Calculated properties

formula; symmetry; system; theory; result; expt.
K3CsF4; Pm-3m; -; PBE; "Voigt–Reuss–Hill shear modulus 13.64 GPa; Hill-averaged Young's modulus 34.90 GPa; highest Γ-point phonon frequency of the simulation cell 221.5 cm⁻¹; formation energy referenced to the Fm-3m phases of CsF and KF 43.43 meV atom⁻¹; isotropic Poisson ratio (VRH) 0.279; vL (polycrystal) 3.841 km s⁻¹"; -
distrontium silicide; Pnma; -; PBEsol; theoretical E_gap 0.26 eV; -
HfSiC2; P3m1; (0001)-plane biaxial strain: +0.8%; PBEsol; "Voigt–Reuss–Hill shear modulus 62.47 GPa; Hill-averaged Young's modulus 166.3 GPa; C11 275.3 GPa; C12 101.4 GPa; C13 128.3 GPa"; -
Mo2Ta; P-3m1; in the unit cell of WMo2; PBEsol; "average distance from each atom to its closest neighbor 2.707 Å; mean bond length between the Ta site and its 8 nearest neighbours 2.723 Å"; -
ZrHf2C3; P-3m1; on the lattice of ZrTa2C3; r²SCAN; "average distance from each atom to its closest neighbor 2.266 Å; mean bond length between the Hf site and its 6 nearest neighbours 2.263 Å"; -
B2 LuMg; Pm-3m; -; PBEsol; "C44 50.34 GPa; isotropic Poisson ratio (VRH) 0.263"; -
cubic dilithium sulfide; -; -; PBEsol; "isotropic Poisson ratio (VRH) 0.187; vL (polycrystal) 7.196 km s⁻¹; speed of sound (shear waves, polycrystal) 4.466 km s⁻¹; ΘD (elastic) 593.5 K"; -
MgO; Fm-3m; -; PBEsol; bulk elastic modulus 161 GPa; bulk modulus = 160 GPa (periclase, isothermal)
indium mononitride; F-43m; -; PBEsol; "lattice constant a 4.989 Å; density ρ 6.891 g/cm3; average distance from each atom to its closest neighbor 2.160 Å; mean In–neighbor distance (4 nearest neighbors) 2.160 Å"; a = 5 Å (zincblende, 298 K), density = 6.97 g/cm³ (cubic, X-ray)
HgTe; F-43m; at 2 GPa; r²SCAN; "lattice constant a 6.481 Å; density ρ 8.007 g/cm3; average distance from each atom to its closest neighbor 2.806 Å; shortest center-to-vertex distance in the Hg coordination polyhedron 2.806 Å; maximum first-shell Hg–neighbour separation r_max 2.806 Å; relative volume variation -4.343 %"; "HgTe (F-43m) at ambient pressure: density = 8.2 g/cm³ (300 K); HgTe (zincblende (B3), F-43m) at ambient pressure: a = 6.41 Å"
B2NP; Cm; +0.75% uniaxial strain along [010]; PBE+D3(BJ); "Voigt–Reuss–Hill shear modulus 113.3 GPa; Hill-averaged Young's modulus 283.0 GPa; strain energy Es 0.842 meV atom⁻¹; uniaxial stress (+ tensile, − compressive) 3.858 GPa; isotropic Poisson ratio (VRH) 0.249"; -
zinc-blende gallium monophosphide; -; -; HSE06@PBE; theoretical smallest direct gap 2.782 eV; smallest direct gap = 2.89 eV (zincblende, 0 K)
cubic zirconium(IV) carbide; -; (001)-plane biaxial strain: +3%; PBE; "density of electronic states g(E) within roughly 0.2 eV on either side of the Fermi level 0.149 states/eV per atom; directionally averaged bare plasma frequency 3.231 eV; ħω_p,ab 3.256 eV; intraband plasma energy for polarisation parallel to the c axis 3.180 eV; ⟨ρλ⟩ (orientational average) 29.65 10⁻¹⁶ Ω m²; ρλ figure of merit for basal-plane transport 28.72 10⁻¹⁶ Ω m²"; -
TiGeSi; Fdd2; -; r²SCAN; formation energy from the elements -0.44 eV per atom; -
PtRb2C2; P-3m1; -; PBEsol; "C33 326.8 GPa; C44 5.33 GPa; isotropic Poisson ratio (VRH) 0.307"; -
cubic strontium difluoride; Fm-3m; (110)-plane biaxial strain: -1.5%; r²SCAN; harmonic mean of the directional hole effective masses 2.168 m_e; -
Zn4Li4P3N; P-43m; -; PET-OMAD-S (machine-learned potential); formation energy from the elements -0.44 eV per atom; -
B20 cobalt monosilicide; -; pressurized to 3 GPa; GFN1-xTB (tight binding); cell volume per atom 11.3 A^3/atom; -
NbHfGe2; P4/mmm; -; PBEsol; "C13 39.72 GPa; C33 337.9 GPa; C44 24.27 GPa; directionally averaged bare plasma frequency 4.315 eV; ħω_p,ab 4.076 eV; intraband plasma energy for polarisation parallel to the c axis 4.758 eV"; -
ScInN2; P3m1; +2.4% biaxial strain in the (0001) plane; MACE-MPA-0 (machine-learned potential); "strain energy Es 10.19 meV atom⁻¹; ⟨σ∥⟩ (tension positive) 4.115 GPa"; -
Cu3Au-type PbPt3; -; -; vdW-DF; "density of electronic states g(E) within roughly 0.2 eV on either side of the Fermi level 0.334 states/eV per atom; average Fermi velocity 2.568 10⁵ m/s"; -
tetragonal PdO; P42/mmc; -; PBEsol; cell volume per atom 12.3 A^3/atom; volume = 12.23 Å³/atom (diffraction)
TaWC2; P3m1; -; LDA; theoretical E_gap 0.00 eV; -
alpha-aluminum trihydride; -; pressurized to 4.5 GPa; PBEsol; "Voigt–Reuss–Hill shear modulus 57.10 GPa; Hill-averaged Young's modulus 129.7 GPa; C11 123.1 GPa; C12 7.43 GPa; C13 32.92 GPa"; -
hafnium trialuminide; Fmmm; -; PET-OMAD-S (machine-learned potential); "C44 86.62 GPa; isotropic Poisson ratio (VRH) 0.191; vL (polycrystal) 5.772 km s⁻¹; speed of sound (shear waves, polycrystal) 3.566 km s⁻¹; ΘD (elastic) 455.9 K"; -
VWN; R3m; -; SevenNet-l3i5 (machine-learned potential); bulk elastic modulus 260 GPa; -
rock-salt TiC; Fm-3m; -1.5% uniaxial strain along [111], other dimensions held; PBE; "c-axis resistivity scaling figure of merit (ρ0λ) 20.84 10⁻¹⁶ Ω m²; strain energy Es 3.546 meV atom⁻¹; uniaxial stress (+ tensile, − compressive) -7.166 GPa"; -
LiBGeO4; I-4; -0.8% biaxial strain in the (001) plane; HSE06@PBE; theoretical E_gap 6.70 eV; -
CsO3Cl; R3m; -; B3LYP; theoretical E_gap 7.35 eV; -
Al5WTaTi; P4/mmm; -; r²SCAN; "density ρ 7.216 g/cm3; average distance from each atom to its closest neighbor 2.767 Å; lattice constant a 3.914 Å; unit-cell parameter c 8.227 Å; mean bond length between the W site and its 12 nearest neighbours 2.813 Å"; -
elemental barium; Im-3m; pressurized to 4.5 GPa; PBE; theoretical E_gap 0.00 eV; Ba (bcc, Im-3m) at ambient pressure: band gap = 0 eV (a metal, no gap)
zinc-blende indium monophosphide; F-43m; (110)-plane biaxial strain: -2%; PBEsol; cell volume per atom 24.8 A^3/atom; unstrained InP (F-43m): volume = 25.41 Å³/atom (diffraction)